{"formula": "NiPdPt2Si4", "sg": "Pm, no. 6", "xc": "GGA-PBEsol", "DOS near E_F (about ±0.2 eV) [states/eV per atom]": 0.298}
{"formula": "F6NbZr", "sg": "Fm-3m, no. 225", "xc": "GGA-PBE", "DOS near E_F (about ±0.2 eV) [states/eV per atom]": 1.080, "isotropic shear modulus μ (Hill approximation) [GPa]": 26.47, "Young's modulus (Voigt–Reuss–Hill average) [GPa]": 72.54, "elastic stiffness c11 [GPa]": 240.4, "elastic stiffness c12 [GPa]": 19.68, "elastic stiffness c44 [GPa]": 3.94}
{"formula": "BiCo2P", "sg": "P-6m2, no. 187", "case": "in the Co2PSb lattice", "xc": "LDA", "DOS near E_F (about ±0.2 eV) [states/eV per atom]": 0.680, "⟨v_F⟩ [10⁵ m/s]": 4.370}
{"formula": "Ba2PSbSe6", "sg": "Fm-3m, no. 225", "xc": "revPBE+D3(BJ)", "DOS near E_F (about ±0.2 eV) [states/eV per atom]": 0.662}
{"formula": "Cu3Au-type MnNi3", "xc": "PBE+D2", "DOS near E_F (about ±0.2 eV) [states/eV per atom]": 0.989, "⟨v_F⟩ [10⁵ m/s]": 2.683, "spin polarization near the Fermi level [%]": 7.65, "maximum site-projected spin moment [Bohr magnetons]": 3.104, "experimental value": "ordered moment = 3.18 μB (powder, for Mn, ordered, W = 0.905, neutron diffraction)"}
{"formula": "SrPbRu2O6", "sg": "I-42m", "case": "+1% biaxial strain in the (110) plane", "xc": "GGA-PBE", "DOS near E_F (about ±0.2 eV) [states/eV per atom]": 0.492, "spin polarization near the Fermi level [%]": -27.98, "maximum site-projected spin moment [Bohr magnetons]": 1.162}
{"formula": "C2Ge3Pb3", "sg": "R3m, no. 160", "xc": "GGA-PBE", "DOS near E_F (about ±0.2 eV) [states/eV per atom]": 0.258}
{"formula": "CSi", "sg": "Pmma, no. 51", "xc": "GGA-PBE", "DOS near E_F (about ±0.2 eV) [states/eV per atom]": 0.238, "⟨v_F⟩ [10⁵ m/s]": 7.394}
{"formula": "Ni2SeTe", "sg": "P-6m2, no. 187", "xc": "revTPSS", "DOS near E_F (about ±0.2 eV) [states/eV per atom]": 0.635, "⟨v_F⟩ [10⁵ m/s]": 4.188}
{"formula": "Ge2Pd3PtSi2", "sg": "Pm, no. 6", "xc": "r²SCAN", "DOS near E_F (about ±0.2 eV) [states/eV per atom]": 0.242}
{"formula": "IrO6W", "sg": "P4/mmm, no. 123", "case": "uniaxially strained by +2.4% along [001]", "xc": "AM05", "remark": "doubtful: the pseudopotential, basis or grid may have caused an error", "DOS near E_F (about ±0.2 eV) [states/eV per atom]": 0.662}
{"formula": "NbScSe2Te2", "sg": "P-6m2, no. 187", "case": "in the YNbSe2Te2 lattice", "xc": "rev-vdW-DF2", "DOS near E_F (about ±0.2 eV) [states/eV per atom]": 0.983}
{"formula": "NbS6SnTi", "sg": "P3m1, no. 156", "case": "uniaxially strained by -1% along [11-20]", "xc": "PBE+D3(BJ)", "DOS near E_F (about ±0.2 eV) [states/eV per atom]": 0.291, "strain energy [meV per atom]": 0.945, "σ (uniaxial, tension positive) [GPa]": -1.432}
{"formula": "C4HfSi3", "sg": "Pm, no. 6", "case": "at 3 gigapascals", "xc": "GFN1-xTB (tight binding)", "remark": "doubtful: it relaxed to a cell whose proportions differ from the given one's by over 8%", "DOS near E_F (about ±0.2 eV) [states/eV per atom]": 0.396}
{"formula": "Cu3Au-type NiPt3", "xc": "GGA-PBE", "remark": "not the ground state", "DOS near E_F (about ±0.2 eV) [states/eV per atom]": 1.651, "spin polarization near the Fermi level [%]": -44.30, "maximum site-projected spin moment [Bohr magnetons]": 0.767}
{"formula": "Ba", "sg": "Im-3m, no. 229", "xc": "GGA-PBEsol", "DOS near E_F (about ±0.2 eV) [states/eV per atom]": 1.213, "⟨v_F⟩ [10⁵ m/s]": 4.010, "isotropic shear modulus μ (Hill approximation) [GPa]": 6.39, "Young's modulus (Voigt–Reuss–Hill average) [GPa]": 15.59, "elastic stiffness c11 [GPa]": 12.85, "elastic stiffness c12 [GPa]": 7.46, "experimental value": "shear modulus = 5 GPa, Young's modulus = 12.8 GPa (bcc, 300 K, annealed), C11 = 12.6 GPa (single crystal), C12 = 8 GPa (single crystal)"}
{"formula": "AgCo", "sg": "Pm-3m, no. 221", "xc": "GGA-PBEsol", "DOS near E_F (about ±0.2 eV) [states/eV per atom]": 1.220, "⟨v_F⟩ [10⁵ m/s]": 2.796, "spin polarization near the Fermi level [%]": -75.83, "maximum site-projected spin moment [Bohr magnetons]": 1.745}
{"formula": "AlBi2FeO6", "sg": "P4/mmm, no. 123", "xc": "GGA-PBEsol", "DOS near E_F (about ±0.2 eV) [states/eV per atom]": 0.306, "spin polarization near the Fermi level [%]": -58.44}
{"formula": "Al2Mg", "sg": "Fd-3m, no. 227", "case": "(001)-plane biaxial strain: +0.75%", "xc": "GGA-PBEsol", "DOS near E_F (about ±0.2 eV) [states/eV per atom]": 0.349, "strain energy [meV per atom]": 0.426, "mean in-plane stress σ_∥ (positive = tensile) [GPa]": 0.657}
{"formula": "S2Ta", "case": "nanosheet, -2.4% in-plane biaxial strain", "xc": "WC+SOC", "DOS near E_F (about ±0.2 eV) [states/eV per atom]": 0.682}
{"formula": "Co3Fe2Pt3", "sg": "P4mm, no. 99", "case": "uniaxially strained by +1% along [100]", "xc": "LDA", "DOS near E_F (about ±0.2 eV) [states/eV per atom]": 0.896, "spin polarization near the Fermi level [%]": -28.17, "maximum site-projected spin moment [Bohr magnetons]": 2.927}
{"formula": "Co2ZrSi6", "sg": "P-3m1", "case": "+2% biaxial strain in the (11-20) plane", "xc": "GGA-PBEsol", "DOS near E_F (about ±0.2 eV) [states/eV per atom]": 0.300, "strain energy [meV per atom]": 9.291, "mean in-plane stress σ_∥ (positive = tensile) [GPa]": 5.010}
{"formula": "Sr2NdIn", "sg": "Fm-3m", "xc": "GGA-PBE", "DOS near E_F (about ±0.2 eV) [states/eV per atom]": 2.348, "⟨v_F⟩ [10⁵ m/s]": 1.061, "spin polarization near the Fermi level [%]": 71.11, "maximum site-projected spin moment [Bohr magnetons]": 3.458}
{"formula": "Al3CoIrNi", "sg": "P3m1, no. 156", "xc": "r²SCAN", "DOS near E_F (about ±0.2 eV) [states/eV per atom]": 0.271, "spin polarization near the Fermi level [%]": 53.73, "maximum site-projected spin moment [Bohr magnetons]": 1.115}
{"formula": "BiDyPt", "sg": "F-43m, no. 216", "case": "(001)-plane biaxial strain: -1%", "xc": "AM05+U", "remark": "doubtful: the cells may be in different spin or electronic states, so their differences needn't come from the stated change", "DOS near E_F (about ±0.2 eV) [states/eV per atom]": 1.710, "⟨v_F⟩ [10⁵ m/s]": 1.120, "spin polarization near the Fermi level [%]": -82.23, "maximum site-projected spin moment [Bohr magnetons]": 4.581}
{"formula": "Ge2Sn", "sg": "P3m1, no. 156", "xc": "GGA-PBEsol", "DOS near E_F (about ±0.2 eV) [states/eV per atom]": 0.069, "isotropic shear modulus μ (Hill approximation) [GPa]": 32.42, "Young's modulus (Voigt–Reuss–Hill average) [GPa]": 81.51, "elastic stiffness c11 [GPa]": 102.2, "elastic stiffness c12 [GPa]": 34.93, "elastic stiffness c13 [GPa]": 29.65}
{"formula": "CGePbTe", "case": "nanosheet, -2% in-plane biaxial strain", "xc": "LDA", "remark": "doubtful", "DOS near E_F (about ±0.2 eV) [states/eV per atom]": 0.199}
{"formula": "Co3Mn3Sn2", "sg": "Amm2, no. 38", "case": "(001)-plane biaxial strain: -2%", "xc": "r²SCAN", "DOS near E_F (about ±0.2 eV) [states/eV per atom]": 0.539, "spin polarization near the Fermi level [%]": -32.09, "maximum site-projected spin moment [Bohr magnetons]": 3.601}
{"formula": "HfO4W", "sg": "Cmmm, no. 65", "case": "(001)-plane biaxial strain: +2.4%", "xc": "GGA-PBE", "DOS near E_F (about ±0.2 eV) [states/eV per atom]": 0.710, "strain energy [meV per atom]": 12.12, "mean in-plane stress σ_∥ (positive = tensile) [GPa]": 7.119}
{"formula": "CuVOTe", "sg": "P4/nmm", "xc": "r²SCAN", "DOS near E_F (about ±0.2 eV) [states/eV per atom]": 0.347, "spin polarization near the Fermi level [%]": 63.96, "maximum site-projected spin moment [Bohr magnetons]": 2.061}
{"formula": "rock salt SY", "sg": "Fm-3m, no. 225", "xc": "GGA-PBEsol", "DOS near E_F (about ±0.2 eV) [states/eV per atom]": 0.437, "⟨v_F⟩ [10⁵ m/s]": 9.022, "isotropic shear modulus μ (Hill approximation) [GPa]": 49.67, "Young's modulus (Voigt–Reuss–Hill average) [GPa]": 128.6, "elastic stiffness c11 [GPa]": 263.3, "elastic stiffness c12 [GPa]": 24.51, "experimental value": "shear modulus = 48.9 GPa (from the elastic constants, on a single crystal), Young's modulus = 125.5 GPa (single crystal, isotropic average of ultrasonic single-crystal elastic constants), C11 = 250 GPa, C12 = 20 GPa"}
{"formula": "Sn4PbSi3", "sg": "Pmm2", "xc": "PW91", "remark": "doubtful", "DOS near E_F (about ±0.2 eV) [states/eV per atom]": 0.112}